DFT results

Compound; Space group; Case; Theory; Result; observed
cubic strontium stannate; Pm-3m, No. 221; -; SevenNet-0 (machine-learned potential); cell volume per atom 14 Å³/atom; SrSnO3 (Pnma): volume = 13.07 Å³/atom (diffraction)
Ni2GeO4; Fd-3m; -; PET-OMat-S (machine-learned potential); cell volume per atom 10 Å³/atom; -
Mn4SSeTe2; R3m; -; DFT (PBE); theoretical E_gap 0.0 eV; -
Sr3ReH7; P63/mmc; -1.5% uniaxial strain along [0001]; MACE-MPA-0 (machine-learned potential); cell volume per atom 15 Å³/atom; -
trigonal Sc2Ge2Se5; P-3m1, No. 164; -; DFT-LDA; frequency of the lowest Γ-point optical mode (negative values denote imaginary frequencies) 43.62 cm⁻¹; -
trigonal SiGe; P3m1, No. 156; -; PBEsol0; theoretical E_gap 1.6 eV; Si0.5Ge0.5 (alloy, amorphous): optical gap = 1.43 eV (film, hydrogenated a-Si,Ge:H, about 50 at.% Ge, magnetron sputtered, Tauc plot)
rhombohedral Cd2Zn3S4Se; R3m, No. 160; -; DFT (r2SCAN); static dielectric constant 9; -
manganese iodide; -; free-standing 2D crystal, on the lattice of MgI2; DFT (PBEsol); frequency of the lowest Γ-point optical mode (negative values denote imaginary frequencies) 60.81 cm⁻¹; -